First-principles data

## ZrHf3SiCN2 (No. 6), 1 + 1 superlattice
DFT-LDA results
density of states within about 0.4 eV of the Fermi level: 0.311 states/eV per atom

## PtSSe, sheet, two layers, turned 180°, Se over Se
DFT (PBE) results
remark: doubtful
electron affinity: 5.22 eV

## PtNiCo2Fe2 (No. 99), 2 + 2 superlattice
DFT (PBEsol) results
density of states within about 0.4 eV of the Fermi level: 1.187 states/eV per atom
spin polarisation near the Fermi level: -52.03 %
largest spin moment on one atom: 2.659 μB

## ZnAuY (No. 107)
DFT (PBE) results
remark: doubtful
density of states within about 0.4 eV of the Fermi level: 0.470 states/eV per atom

## TaC (tantalum carbide) (No. 189)
DFT (PBEsol) results
density of states within about 0.4 eV of the Fermi level: 0.567 states/eV per atom

## Co2HfSi (No. 123)
MACE-MPA-0 (machine-learned potential) results
volume: 13.1 Å³/atom

## CuNiMnIn (P4/mmm), 2 + 2 superlattice
DFT-LDA results
remark: doubtful: it includes the strain energy of another functional's geometry
formation energy: 0.10 eV/atom

## face-centered cubic ruthenium
LDA (VWN) results
density of states within about 0.4 eV of the Fermi level: 1.109 states/eV per atom
Drude plasma energy (mean over directions): 10.38 eV
resistivity times mean free path, ρλ (mean over directions): 3.558 10⁻¹⁶ Ω m²
expt.: Ru (P63/mmc): product of resistivity and mean free path = 5.06 10⁻¹⁶ Ω m² (film, by Fuchs' model, Fuchs-Sondheimer fit of resistivity against thickness)

## NbTiSiGe (No. 25)
DFT (PBE) results
formation energy: -0.37 eV/atom

## FeCoNi2B4 (Pmm2), 1 + 1 superlattice
SevenNet-l3i5 (machine-learned potential) results
bulk modulus: 266 GPa

## Ni2Fe (No. 187)
r2SCAN meta-GGA results
volume: 10.9 Å³/atom

## Na2Cs2TeS (No. 99), 1 + 1 superlattice
DFT (PBE) results
computed band gap: 2.04 eV

## TiSe2 (titanium diselenide) (No. 122)
SevenNet-l3i5 (machine-learned potential) results
volume: 33.7 Å³/atom
expt.: TiSe2 (P-3m1): volume = 21.80 Å³/atom (diffraction)

## PbI2 (lead iodide), nanosheet
r²SCAN+D3(BJ) results
formation energy: -0.93 eV/atom

## GaAlSc2N4 (No. 156), 1 + 1 superlattice
DFT (PBEsol) results
volume: 12.5 Å³/atom

## NbS2, sheet, two layers, parallel, S over S
PBE+D3(BJ) results
lattice constant a: 3.306 Å
mean distance to the nearest neighbour: 2.467 Å
height between the outermost atoms: 9.491 Å
spacing of the two layers' centres: 6.353 Å